First-principles data

Li2AuSn [No. 216] / DFT-r2SCAN / density 8.05 g/cm³ / energy above competing phases -56 meV/atom / cohesive energy 3.01 eV/atom / states at Fermi level 0.24 per eV per atom
Hf3O [No. 167] / DFT-r2SCAN / volume 17 Å³ per atom
Tl2PdF5 [No. 123] / DFT-r2SCAN / net magnetic moment 0.0 μB per atom
V5Ge3 [No. 193] / r2SCAN+rVV10 / density 6.93 g/cm³ / energy above competing phases 43 meV/atom / cohesive energy 5.01 eV/atom / states at Fermi level 0.67 per eV per atom
In8SiO14 [No. 26] / DFT-r2SCAN / volume 15 Å³ per atom
TiS3 [No. 11], temperature: 300 / HSE06+D3 / lattice thermal conductivity along c at 300 K by the Boltzmann equation in HSE06 2.47 W/(m K) [experimental value: thermal conductivity = 3.5 W/(m K) (polycrystal, 95% dense, laser flash diffusivity from 323 K)]
Mg2HgZnTe4 [No. 121] / r2SCAN+rVV10 / bulk modulus 43 GPa
Sr3PtZn3 [No. 12] / DFT-r2SCAN / bulk modulus 36 GPa